Calculated properties

Q: What does DFT (LDA) give for C12H4F4Cl2O2 [#2]?
A: The volume is 11.3 A^3/atom.

Task: estimate the HSE06+D3 result for C18H10Cl2Sb2 [#14].
Answer: volume 13.8 A^3/atom

Q: What does r2SCAN+rVV10 give for H10N2Si5Te2 [#15] (at 6 gigapascals)?
A: The volume is 11.8 A^3/atom.

Experimentally, CaFeO2 (P4/mmm) has a volume of 12.69 Å³/atom (diffraction).
Q: What does rMS-RPBEl give for CaFeO2 [P4/mmm]?
A: The volume is 12.6 A^3/atom.

Task: estimate the r2SCAN+SOC result for Ba6HgMg [#139].
Answer: volume 52.3 A^3/atom

Task: estimate the DFT (LDA) result for B4FePd3 [#25] (spin-parallel state).
Answer: volume 9.3 A^3/atom

Q: What does MACE-MPA-0 (machine-learned potential) give for Hf3PdSi3 [#12]?
A: The volume is 16.8 A^3/atom.

Task: estimate the DFT-PBEsol result for AgIn3NiRh [#38].
Answer: volume 16.7 A^3/atom

Q: What does r2SCAN-L give for V2Sb [I4/mmm]?
A: The volume is 15.8 A^3/atom.

Task: estimate the DFT-HSE06 result for Cs2S2Se [#36] (ε_[001] = -3%, uniaxial).
Answer: volume 36.0 A^3/atom

Task: estimate the PET-OMAD-S (machine-learned potential) result for Be2HgS2Te [#156].
Answer: volume 19.7 A^3/atom

Task: estimate the PET-MAD-S 1.6 (machine-learned potential) result for MoTi3 [#74] (remark: doubtful: it relaxed to a cell whose proportions differ from the given one's by over 8%).
Answer: volume 16.6 A^3/atom